YFe2 in P63/mmc, spins ferromagnetic by GGA-PBE -> net magnetization 1.0 μB/atom; vs expt.: YFe2 (Fd-3m): saturation moment per atom = 0.97 μB
trigonal intermetallic CoPtCu in P3m1, trigonal by GGA-PBEsol (remark: not the ground state) -> net magnetization 0.0 μB/atom
cubic MoNiSi (molybdenum nickel silicide) in F-43m, cubic by LDA -> net magnetization 0.3 μB/atom
trigonal VInS2Se2 in P3m1, trigonal, using the BiVS2Se2 cell parameters by PBE+D3(BJ) -> net magnetization 0.1 μB/atom
orthorhombic intermetallic Fe3CoNi8 in Pmmm, orthorhombic by r²SCAN -> net magnetization 1.4 μB/atom
Heusler SnFeRu2 by GGA-PBEsol -> net magnetization 1.0 μB/atom; vs expt.: saturation moment per atom = 0.825 μB (Heusler, 77 K, in a field of 7 kOe)
cubic intermetallic TaCo2 in Fd-3m, cubic by r²SCAN -> net magnetization 1.0 μB/atom
orthorhombic intermetallic FeRhPtAl in Pmmm, orthorhombic, +1% [010] uniaxial strain by GGA-PBEsol -> net magnetization 0.9 μB/atom
tetragonal LiFeSb (lithium iron antimonide) in P4/nmm, tetragonal by r²SCAN -> net magnetization 0.9 μB/atom
trigonal GaVGe2 (gallium vanadium germanide) in P3m1, trigonal by LDA -> net magnetization 0.0 μB/atom
NaMnZr2F11 in C2/m by PBE+U -> net magnetization 0.3 μB/atom
CrTiCN in P4/mmm, -1% uniaxial strain along [100] by PW91 (remark: not the ground state) -> net magnetization 0.5 μB/atom
tetragonal intermetallic PdNi3 in P4/mmm, tetragonal, -2.4% [110] uniaxial strain by GGA-PBE -> net magnetization 0.6 μB/atom; vs expt.: unstrained Ni0.75Pd0.25 (alloy, Fm-3m): saturation moment per atom = 0.59 μB
orthorhombic KMgNiF6 (potassium magnesium nickel fluoride) in Imma, orthorhombic by r²SCAN -> net magnetization 0.0 μB/atom
hexagonal VWS2Se2 in P-6m2, hexagonal by GGA-PBEsol -> net magnetization 0.1 μB/atom
L12 Ni3Pt, using the PtCu3 cell parameters by GGA-PBEsol -> net magnetization 0.6 μB/atom; vs expt.: unstrained Ni3Pt (Cu3Au type (L1_2), ordered, Pm-3m): saturation moment per atom = 0.38 μB (annealed, ordered; extrapolated to 0 K)
kutnohorite MnCaC2O6, using the CaMgC2O6 cell parameters by AM05+U -> net magnetization 0.5 μB/atom
Mn3Ru3In2C2 in P4mm by GGA-PBEsol -> net magnetization 0.7 μB/atom
orthorhombic MoFeB2 (molybdenum iron boride) in Pmc21, orthorhombic by RPBE -> net magnetization 0.4 μB/atom
orthorhombic RbZnNiF6 (rubidium zinc nickel fluoride) in Imma, orthorhombic by PBE+U -> net magnetization 0.0 μB/atom
tetragonal intermetallic Ti6AgAu in I4/mmm, tetragonal by vdW-DF-C09 (remark: doubtful) -> net magnetization 0.0 μB/atom
rhombohedral Mn3Cs2SiF12 in R-3m, rhombohedral by PBE+U -> net magnetization 0.3 μB/atom
hexagonal intermetallic PdNi in P-6m2, hexagonal by LDA (VWN) -> net magnetization 0.5 μB/atom
PbNi3Sn4O12 in Im-3 by r²SCAN -> net magnetization 0.3 μB/atom